Calculations on manganese sulfide (MnS) [No. 36] with LAK yield a net magnetic moment of 0.00 μB/atom.

Calculations on Si2GeP4 [No. 11] (+3% [001] uniaxial strain) with r2SCAN meta-GGA yield an energy relative to the unstrained cell of 4.385 meV/atom and a uniaxial stress, positive in tension of 2.147 GPa.

With MACE-MPA-0 (machine-learned potential), we obtain for a 2D form of bismuth indium selenide (BiInSe3) (strained +0.75% along both in-plane axes) (remark: without LO-TO splitting) a highest zone-center phonon frequency of 214 cm-1.

With DFT (PBEsol), we obtain for rock-salt PbSe [Fm-3m] a volume of 28.4 Å³/atom. Measurements on it find a volume of 28.45 Å³/atom (120 K, diffraction).

With DFT (PBEsol), we obtain for hafnium niobium aluminum carbide (HfNbAlC) [No. 164] (constrained to the TiNbAlC lattice) a density of states within about 0.2 eV of the Fermi level of 0.339 states/eV per atom.

Calculations on the Ta-Al compound TaAl2 [No. 225] with DFT (PBE) yield a formation energy of 0.56 eV/atom.

With r2SCAN meta-GGA, we obtain for the Ni-Sn-Bi compound Ni2SnBi [No. 187] (pressurized to 16 GPa) a lattice constant a of 3.878 Å, a lattice constant c of 14.91 Å, a density of 11.41 g/cm³, a mean distance to the nearest neighbour of 2.502 Å, a shortest distance from Sn to its first shell of neighbours of 2.521 Å and a longest distance from Sn to its first shell of neighbours of 2.567 Å.

With DFT (PBE), we obtain for niobium vanadium oxide (NbV3O8) [No. 10] a mean distance from the V site to its 6 nearest neighbours of 1.973 Å.